With PBE+D3(BJ), we obtain for Al2B2N3As (space group Pmm2) a ρ of 3.004 g/cm3, a mean nearest-neighbour (NN) spacing of 1.689 angstrom, a length of lattice vector a of 3.018 angstrom, a lattice parameter b of 6.641 angstrom, a unit-cell parameter c of 5.309 angstrom and an average As-site bond length (3 nearest neighbors) of 1.946 angstrom. Calculations on cubic K3Bi (space group Fm-3m) (+2% uniaxial strain along [110]) with r²SCAN yield an E_strained − E_unstrained of 0.823 meV per atom and a uniaxial stress (+ tensile, − compressive) of 0.342 GPa. With LAK, we obtain for orthorhombic GeWO₅ (space group No. 51) (remark: doubtful) a N(E) within ~0.4 eV of E_F of 0.141 states/eV per atom. With WC, we obtain for tetragonal La₂AuCoSb₄ (space group No. 115) a theoretical band gap E_g of 0.0 eV. With LAK, we obtain for beta-tridymite SiO₂ ([112̄0] axis strained uniaxially by -1.2%) a theoretical minimum direct band gap of 5.561 eV. When unstrained SiO2 (P42/mnm) is measured, the optical gap is 8.75 eV (single crystal, 290 K, optical absorption threshold). With GGA-PBEsol, we obtain for trigonal LaBiIn₂O₆ (space group No. 164) a hole effective mass (harmonic mean over directions) of 1.971 m₀. Calculations on orthorhombic RuAsP (space group No. 31) ([001] axis strained uniaxially by -2.25%) with GGA-PBEsol yield an E_strained − E_unstrained of 10.55 meV per atom and a uniaxial stress (+ tensile, − compressive) of -9.732 GPa. With GGA-PBEsol, we obtain for monoclinic BaPbTi₂O₆ (space group No. 6) ((001) in-plane biaxial strain of -0.5%) a length of lattice vector a of 3.923 angstrom, a lattice parameter b of 5.599 angstrom, a unit-cell parameter c of 5.690 angstrom, a ρ of 7.125 g/cm3, a mean nearest-neighbour (NN) spacing of 2.028 angstrom and a shortest Pb–neighbor distance in the first coordination shell of 2.473 angstrom. With GGA-PBE, we obtain for hexagonal SnZnO₂ (space group No. 187) (remark: doubtful: the cell is unstable against strain in DFT) a stiffness matrix element C11 of 85.63 GPa, a stiffness matrix element C12 of 123.6 GPa, a stiffness matrix element C13 of 69.66 GPa, a stiffness matrix element C33 of 114.5 GPa and a stiffness matrix element C44 of 26.80 GPa. Calculations on Pd with SCAN yield an average volume per atom of 15 Å3/atom. In the lab, it shows a volume of 14.71 Å³/atom (diffraction). Calculations on Mg2ZnO3 (space group Immm) (-0.8% biaxial strain in the (010) plane) with GGA-PBEsol yield an E_strained − E_unstrained of 1.322 meV per atom and a half-trace of the in-plane stress tensor (compression negative) of -2.579 GPa. Calculations on tetragonal ordered Hf₀.₅Ti₀.₅C (space group No. 123) with optB88-vdW yield a N(E) within ~0.2 eV of E_F of 0.143 states/eV per atom, a polycrystalline shear modulus in the Voigt-Reuss-Hill approximation of 179.8 GPa, an E_Hill of 431.2 GPa, a stiffness matrix element C11 of 475.5 GPa, a stiffness matrix element C12 of 135.7 GPa and a stiffness matrix element C13 of 104.9 GPa. Calculations on rhombohedral InGaAl₂O₆ (space group No. 146) ((0001) in-plane biaxial strain of +1.6%) with GGA-PBE yield a length of lattice vector a of 5.164 angstrom, a unit-cell parameter c of 13.44 angstrom, a ρ of 5.369 g/cm3, a mean nearest-neighbour (NN) spacing of 1.956 angstrom, a shortest In–neighbor distance in the first coordination shell of 2.116 angstrom and a longest center-to-vertex distance in the In coordination polyhedron of 2.304 angstrom. With GGA-PBEsol, we obtain for monoclinic Ta₃Si₃C₅ (space group No. 8) a length of lattice vector a of 4.536 angstrom, a lattice parameter b of 10.02 angstrom, a unit-cell parameter c of 5.505 angstrom, a ρ of 9.890 g/cm3, a mean nearest-neighbour (NN) spacing of 1.930 angstrom and a lattice parameter β (conventional cell) of 112.7 degrees. Calculations on trigonal CaMn₂Sb₂ (space group No. 164) ((0001) in-plane biaxial strain of -2.4%, no out-of-plane cell relaxation) with r²SCAN yield a largest local magnetic moment (spin contribution) of 4.173 μB. As measured, CaMn2Sb2 (P-3m1) has an ordered moment of 3.38 μB (for Mn, by neutron diffraction, on a powder, where another study found 2.8 μB). With PBE+D3(BJ), we obtain for orthorhombic SbNbCl₄I₄ (space group No. 65) (remark: doubtful: the cells may differ in a second way, such as a distortion that only some of them made, so their differences needn't come from the stated change) an energy relative to the Imm2 ordering of 2.796 meV per atom. With GGA-PBE, we obtain for tetragonal Co₂NiAl (space group No. 139) a formation energy per atom of -0.2 eV/atom. Calculations on rhombohedral Rb₄Au₇Sn₂ (space group No. 166) ([0001] axis strained uniaxially by -0.75%) with r²SCAN+D3(BJ) yield a theoretical band gap E_g of 0.0 eV. With MS2, we obtain for NiAu2InSn (space group P3m1) (remark: doubtful: it includes the strain energy of another functional's geometry) a formation energy per atom of 0.0 eV/atom. With GGA-PBEsol, we obtain for tetragonal FeCu₃ (space group No. 123) ((001) in-plane biaxial strain of +2.4%, no out-of-plane cell relaxation) (remark: doubtful) an E_strained − E_unstrained of 13.99 meV per atom. With GGA-PBEsol, we obtain for rhombohedral TaTiSi₂ (space group No. 166) an average volume per atom of 16 Å3/atom. With SevenNet-l3i5+D3(BJ) (machine-learned potential), we obtain for orthorhombic BaS₂ (space group No. 65) (remark: doubtful: it relaxed to a cell whose proportions differ from the given one's by over 8%) an energy per atom referenced to the I4/mmm structure of 49.77 meV per atom. With LDA+U, we obtain for monoclinic Mn₂P₂S₃Se₃ (space group No. 8) ((001) in-plane biaxial strain of -1.5%) a largest local magnetic moment (spin contribution) of 4.274 μB. Measurements on unstrained MnPS1.5Se1.5 (alloy, layered rhombohedral, MnPSe3 type, R-3) find an ordered moment of 4.37 μB (for Mn, 15 K, neutron magnetic PDF). With WC, we obtain for a free-standing 2D crystal of ZrPtS₂Se₂ (uniaxial strain of +3% parallel to the shortest primitive vector) a CBM effective mass of 0.41 m₀. Calculations on HfZrO4 (space group P-4m2) with revPBE yield an average volume per atom of 12 Å3/atom. Calculations on orthorhombic BaPb (space group No. 63) ((001) in-plane biaxial strain of +1.6%) with MACE-MPA-0 (machine-learned potential) yield an E_strained − E_unstrained of 3.298 meV per atom and a half-trace of the in-plane stress tensor (compression negative) of 0.755 GPa. With GGA-PBEsol, we obtain for delta′-NbN a length of lattice vector a of 2.958 angstrom, a unit-cell parameter c of 5.504 angstrom, a ρ of 8.516 g/cm3, a mean nearest-neighbour (NN) spacing of 2.193 angstrom and a shortest Nb–X distance (X any atom) of 2.193 angstrom. Experimentally, it has a = 2.968, c = 5.535 Å (δ (NbN II), hexagonal, X-ray powder diffraction). Experimentally, NbN (B1 (NaCl), Fm-3m) has a density of 8.43 g/cm³. With PBE+U, we obtain for hexagonal GdPd₉P₅ (space group No. 194) a net magnetic moment μ of 0.5 μ_B/atom. Calculations on CsKSn2Cl6 (space group P4/mmm) (on the lattice of CsRbSn2Cl6) with HSE06@PBE yield a theoretical band gap E_g of 1.1 eV. With r²SCAN, we obtain for a free-standing 2D crystal of NbMoSe₃Te a N(E) within ~0.2 eV of E_F of 0.501 states/eV per atom. With GGA-PBEsol, we obtain for HfZrNbN3 (space group Imm2) a length of lattice vector a of 3.165 angstrom, a lattice parameter b of 4.459 angstrom, a unit-cell parameter c of 9.533 angstrom, a ρ of 9.989 g/cm3, a mean nearest-neighbour (NN) spacing of 2.213 angstrom and a shortest Hf–neighbor distance in the first coordination shell of 2.188 angstrom. Calculations on cubic SrSnO₃ (space group No. 221) with r²SCAN yield a ρ of 6.278 g/cm3, a mean nearest-neighbour (NN) spacing of 2.202 angstrom, a length of lattice vector a of 4.067 angstrom and an average Sn-site bond length (6 nearest neighbors) of 2.033 angstrom. Measurements on SrSnO3 (perovskite, Pnma) find a density of 6.434 g/cm³ (from unit-cell volume).